Compound & Symmetry & Case & measured & Theory & Remark & Result \\
\hline
(1 0 0)-oriented AgGe$_2$Ir surface & Pmn2$_1$, no. 31 & 5.5 Å slab & - & optB88-vdW & doubtful: it includes the strain energy of another functional's geometry & specific surface energy 0.94 J m-2 \\
ScSe$_4$Te & C2/m, no. 12 & 2D sheet, 2 ML & - & HSE12s+SOC & doubtful & workfunction 6.15 eV \\
S$_6$SiSn$_3$ & R3, no. 146 & - & - & DFT-HSE06 & - & hole effective mass m$_h$* harmonically averaged over directions 0.859 m_e \\
MgSc2In & C2/m & - & - & DFT-r2SCAN & - & mean atomic volume 22.4 Å³/atom \\
Al$_5$P$_4$Sb & Imm2, no. 44 & - & - & DFT-PBEsol & - & v$_L$ (polycrystal) 6.811 km s⁻¹; transverse acoustic velocity v$_T$ in polycrystalline form 3.797 km s⁻¹; Debye characteristic temperature from elastic data 449.4 K \\
AsSc$_2$ & P$\bar{6}$2m, no. 189 & - & - & HSEsol & - & theoretical energy band gap 0.00 eV \\
InBr & Cmcm & - & band gap 2.13 eV (an indirect exciton gap, at 2 K, by wavelength-modulated absorption, on a single crystal) & DFT-r2SCAN & - & theoretical largest E$_g$ near the Fermi energy 0.919 eV; theoretical energy gap between occupied and unoccupied states 0.919 eV \\
Ga$_2$LaPd$_2$Sc & - & (10$\bar{1}$0)-oriented film, t ≈ 12 Å, outermost Ga atoms replaced with Zn & - & optPBE-vdW & - & mean density of states in a window of roughly ±0.2 eV centred on E$_F$ 0.684 states/eV per atom \\
GeO$_8$SiSn$_2$ & Imm2, no. 44 & - & - & DFT-r2SCAN & - & mean atomic volume 10.3 Å³/atom \\
Al$_2$Ir$_3$Mn & P4/mmm, no. 123 & neutral point defect V$_{\mathrm{Mn}}$, supercell size: 24 atoms & - & DFT-r2SCAN & - & mean density of states in a window of roughly ±0.4 eV centred on E$_F$ 0.386 states/eV per atom; spin polarisation near the Fermi level 18.93 %; net spin magnetisation per cell 3.617 Bohr magnetons; largest single-site spin moment (m$_{max}$) 3.828 Bohr magnetons \\
Zr2NbTi3Ge2Si & Amm2 & - & - & DFT (LDA) & doubtful: it includes the strain energy of another functional's geometry & ΔH$_{mix}$ relative to Zr$_3$Ti$_3$Ge$_2$Si (P$\bar{6}$2m) and Nb$_3$Ti$_3$Ge$_2$Si (P$\bar{6}$2m) -10.39 meV per atom \\
AgGdSi & P$\bar{6}$2m, no. 189 & - & - & DFT-PBEsol & - & mean density of states in a window of roughly ±0.4 eV centred on E$_F$ 0.304 states/eV per atom; spin polarisation near the Fermi level -19.65 %; largest single-site spin moment (m$_{max}$) 6.998 Bohr magnetons \\
IrO$_4$Ti & - & (110)-oriented film, film thickness ca. 9 Å, Miller indices {100} in the underlying tetragonal lattice, Se substitution at the outermost O positions & - & HSE12s & - & mean density of states in a window of roughly ±0.2 eV centred on E$_F$ 0.270 states/eV per atom \\
CaNi$_4$Si$_4$Y & Cmmm, no. 65 & point defect Pd$_{\mathrm{Ni}}$, substituted fraction x = 1/12 & - & r2SCAN+rVV10 & - & energy of substitution -0.18 eV \\
NbWMo2 & Fm-3m & neutral Nb vacancy, 32-atom cell & - & r2SCAN+SOC & - & mean density of states in a window of roughly ±0.4 eV centred on E$_F$ 0.606 states/eV per atom \\
AlIn$_3$Sb$_4$ & P3m1, no. 156 & - & - & DFT-PBEsol & - & theoretical energy band gap 0.00 eV \\
(0 0 1)-oriented N$_2$TiZr surface & I4$_1$/amd, no. 141 & 4.4 Å slab & - & PBEsol+DMFT & - & theoretical energy band gap 0.00 eV \\
GePdTe & P2$_1$3, no. 198 & neutral point defect Pd$_{\mathrm{Te}}$, relative to the pure elements, supercell of 24 atoms & - & DFT-HSE06 & doubtful: it includes the strain energy of another functional's geometry & formation energy E$_f$ 1.29 eV \\
(0 0 1)-oriented Al$_3$Fe$_4$ surface & I4/mmm, no. 139 & 9.8 Å slab & - & MEAM (force field) & - & specific surface energy 1.36 J m-2 \\
β-Mn-type Al$_2$CMo$_3$ & - & point defect Na$_{\mathrm{Mo}}$, substituted fraction x = 1/12 & - & r2SCAN+D3(BJ)-ATM & - & mean density of states in a window of roughly ±0.4 eV centred on E$_F$ 0.499 states/eV per atom \\
Nb$_5$Ta$_4$Ti & P4/mmm, no. 123 & - & - & DFT-PBEsol & without LO-TO splitting & maximum zone-center phonon frequency (no LO-TO splitting) 212 cm^-1 \\
Pt$_2$S$_2$Se$_4$Ti & P$\bar{3}$m1, no. 164 & point defect I$_{\mathrm{Se}}$ (site 1 of 2), substituted fraction x = 1/16 & - & HSE06+D3(BJ) & - & mean density of states in a window of roughly ±0.4 eV centred on E$_F$ 0.340 states/eV per atom \\
HgMoO4 & C2/c & neutral Mo-on-Hg antisite, 24-atom cell & - & DFT-r2SCAN & - & avg. 1NN radial relaxation around the defect (+ outward, − inward) -0.023 Å; maximum host-atom displacement 0.722 Å \\
AlIn$_5$N$_4$P$_2$ & P3m1, no. 156 & point defect Zn$_{\mathrm{In}}$ (site 5 of 5), 5% Zn-doped & - & r2SCAN+SOC & - & mean density of states in a window of roughly ±0.4 eV centred on E$_F$ 0.086 states/eV per atom \\